DFT results

Within r2SCAN+rVV10, a (001)-oriented H2BPO5 surface (space group No. 1) (remark: may be polar) is found to have a γ_surf of 0.79 J m⁻².

Within DFT-HSE06, InAlSe2 (space group No. 140) is found to have a calculated smallest direct gap of 0.32 eV and a calculated electronic band gap E_g with SOC included of 0.10 eV.

Within DFT-r2SCAN, ScGa3Al2 (space group No. 164) is found to have a density ρ of 5.09 g/cm³, a ΔE vs. competing phases of 34 meV/atom, an E_coh per atom of 3.60 eV per atom and a density of states at the Fermi level of 0.31 per eV per atom.

CsCa7W8O31F (space group No. 1) was studied in r2SCANh, where its formation enthalpy equals -2.77 eV per atom.

Within DFT-r2SCAN, CuRhVO6 (space group No. 113) is found to have a volume of 9.9 Å^3/atom.

Within DFT-r2SCAN, Ca3Au (space group No. 62) is found to have a calculated band-gap energy of 0.00 eV.

Co4Al3Si (space group No. 123) was studied in DFT-r2SCAN, where its density ρ equals 6.45 g/cm³, its ΔE vs. competing phases equals 13 meV/atom, its E_coh per atom equals 4.81 eV per atom and its density of states at the Fermi level equals 0.29 per eV per atom.

Within DFT-r2SCAN, Cu7Pd24InS14 (space group No. 8) is found to have a volume of 15.5 Å^3/atom.

GaS (space group No. 166) was studied in DFT-HSE06, where its calculated smallest direct gap equals 2.68 eV and its calculated electronic band gap E_g with SOC included equals 2.67 eV. In experiments on GaS (3-layer polytype, R-3m), the band gap is 2.55 eV (film, room-temperature photoluminescence).

Within DFT-r2SCAN, the (210) surface of Nb3In (space group Pm-3n) is found to have a γ_surf of 1.95 J m⁻².

Within DFT-r2SCAN, Mg4Cd3Se2S5 (space group No. 119) is found to have a density ρ of 3.62 g/cm³, a ΔE vs. competing phases of 27 meV/atom and an E_coh per atom of 3.40 eV per atom.

Ba4Ge5Si3O20 (space group No. 1) (carriers: electrons) was studied in DFT-HSE06, where its smallest HSE06 direct gap between the first and second conduction bands near the band edge (up to 5 eV) equals 0.74 eV.

a (10-13)-oriented Mo3ON surface (space group No. 164) was studied in DFT-r2SCAN, where its γ_surf equals 2.77 J m⁻².

Within a learned potential, on slabs that it relaxed and DFT didn't, K2Zn5Te6 (space group No. 115) is found to have a weighted surface energy ⟨γ⟩ from the Wulff construction (slabs optimised with an ML potential, not with DFT) of 0.32 J m⁻², a percentage area of the dominant form in the equilibrium habit, from slabs optimised with a machine-learned interatomic potential and not DFT of 49 %, a flatness of the Wulff construction from slabs optimized with a machine-learned interatomic potential and not with DFT of 2.02, an elongation of the equilibrium crystal shape from slabs relaxed with a machine-learned potential rather than DFT of 1 and a sphericity of the equilibrium crystal shape from slabs relaxed with a machine-learning potential rather than DFT of 0.81.

SnWO4 (space group P213) was studied in DFT-HSE06, where its calculated band-gap energy equals 4.72 eV. When it is measured, the band gap is 2.6 eV (β, cubic).

Sr3SbAs (space group Pnma) was studied in r2SCAN+rVV10, where its volume equals 37.4 Å^3/atom.

Mg2TlSn2As5 (space group No. 81) was studied in r2SCAN+rVV10, where its density ρ equals 5.15 g/cm³, its ΔE vs. competing phases equals 40 meV/atom and its E_coh per atom equals 3.11 eV per atom.

Cs3Ga3C16 (space group P6/mmm) was studied in r2SCAN+rVV10, where its density ρ equals 3.46 g/cm³, its ΔE vs. competing phases equals 52 meV/atom, its E_coh per atom equals 6.19 eV per atom and its density of states at the Fermi level equals 0.30 per eV per atom.

Within DFT-r2SCAN, a (011)-oriented CuP15 surface (space group No. 14) is found to have a γ_surf of 0.09 J m⁻².

Within DFT-r2SCAN, Nb5VO15 (space group No. 9) is found to have a volume of 11.8 Å^3/atom.

CaLaAlHfO6 (space group No. 4) was studied in DFT-r2SCAN, where its compression modulus equals 186 GPa.

Within r2SCAN+rVV10, Ba2NiH4 (space group Pnma) is found to have a magnetic moment of 0.00 Bohr magnetons per atom.

Sr2Mg2As2S (space group No. 166) was studied in DFT-HSE06, where its calculated smallest direct gap equals 2.78 eV.

GdBi31O16Se32 (space group No. 99) was studied in r2SCAN+rVV10 (remark: the magnetic order is undecided), where its magnetic moment equals 0.09 Bohr magnetons per atom.